According to HSE, TlAgS2 (P2/c, monoclinic) has a theoretical energy band gap of 1.5 eV. Experimentally, TlAgS2 (phase not stated) has a band gap of 1.1 eV.
According to r²SCAN, TlOsO3 (P63/mmc, hexagonal) has a shear modulus of 51 GPa and a tensile modulus of 133 GPa.
At the r²SCAN level, Bi2O3 (I-43d, cubic) shows a ρ_calc of 7.07 g/cm³, a decomposition energy ΔEd (compound minus competing phases) of 161 meV atom⁻¹ and a cohesion energy of 3.74 eV per atom. As measured, Bi2O3 (P21/c) has a cohesive energy of 3.61 eV per atom (heats of formation). As measured, Bi2O3 (monoclinic, P21/c) has a density of 9200 kg/m³.
At the r2SCAN+rVV10 level, MgGeO2(OH)2 (P21, monoclinic) shows an E_form of -1.9 eV per atom.
According to r²SCAN, Mo4RhB4 (C2/m, monoclinic) has a ρ_calc of 9.10 g/cm³, a decomposition energy ΔEd (compound minus competing phases) of 21 meV atom⁻¹, a cohesion energy of 6.33 eV per atom and a D(EF) of 0.46 per eV per atom.
At the a fit to the RPA's screening (on r2SCAN's bands) level, Cs4WS5 (P21/m, monoclinic) shows a screening parameter μ of 1.10 Å⁻¹.
At the r2SCAN+U level, Cu3ZnBeO5 (Pmna, orthorhombic) shows an E_form of -1.4 eV per atom.
According to r2SCAN+rVV10, Pd2SeS (Pmc21, orthorhombic) has an E_form of -0.4 eV per atom.
At the r²SCAN level, TaNb2O5 (P1) shows an E_form of -2.7 eV per atom.
At the r²SCAN level, Ba4CaGe (P21/m) shows a volume of 50 Å^3/atom.
At the r²SCAN level, Ni16CoFe6Si7O40 (Imm2, orthorhombic) shows a shear modulus of 90 GPa and a tensile modulus of 235 GPa.
According to r²SCAN, AlB (Cmcm, orthorhombic) has a total magnetic moment per atom of 0.0 μB per atom.
According to r²SCAN, Sr2Al6O11 (Pnnm, orthorhombic) has a volume of 12 Å^3/atom. In experiments on it, the volume is 11.84 Å³/atom (diffraction).
At the r²SCAN level, ScF3 (Pm-3m, cubic) shows an E_form of -4.3 eV per atom. In the lab, ScF3 (Pm-3m) shows a formation enthalpy of -380 kcal/mol, or -4.12 eV/atom (298 K).
At the r2SCAN+rVV10 level, 1T-CrSe2 shows a total magnetic moment per atom of 0.8 μB per atom.
At the r2SCAN+rVV10 level, SiTeSe (P21/c, monoclinic) shows a volume of 32 Å^3/atom.